Simulation summary

DSH+SOC predicts that ordered Cs₀.₅K₁.₅Pb₂O₃ in R3 has a computed band-gap energy of 2.54 eV.

optB88-vdW gives RuCs₂ClBr₅ in I4mm a computed band-gap energy of 0.00 eV.

HISS gives Li₄W₃Ta₃ in Amm2 a computed band-gap energy of 0.00 eV.

HSE06 predicts that Sn₂CGe in P3m1 has a computed band-gap energy of 0.00 eV.

HISS gives PdPtHf₂ in Amm2 a computed band-gap energy of 0.00 eV.

HSE06 gives ordered Si₀.₈₇₅Ge₀.₁₂₅ in I4̄2m a computed band-gap energy of 1.07 eV.

HSE06 predicts that AlSiO₃ in P3̄1m has a computed band-gap energy of 5.19 eV.

LDA gives K2PtCl6-type rubidium hexachlorotitanate a computed band-gap energy of 2.00 eV.

HSE06 predicts that ZrFePt2 in C2/m has a computed band-gap energy of 0.00 eV.

In the lab, unstrained Sn3PO4F3 (R3) shows a band gap of 4.31 eV (powder, 295 K, diffuse reflectance). HSE06 predicts that Sn₃PO₄F₃ in P1 (at the lattice parameters of Ge₃PO₄F₃) has a computed band-gap energy of 4.55 eV.

HSE06 predicts that TlPF6 in R-3m (+1.6% biaxial strain in the (0001) plane, other dimensions held) has a computed band-gap energy of 7.39 eV.

HISS gives Al₂In₂NP₃ in Amm2 (-1.5% (001) biaxial strain) a computed band-gap energy of 0.42 eV.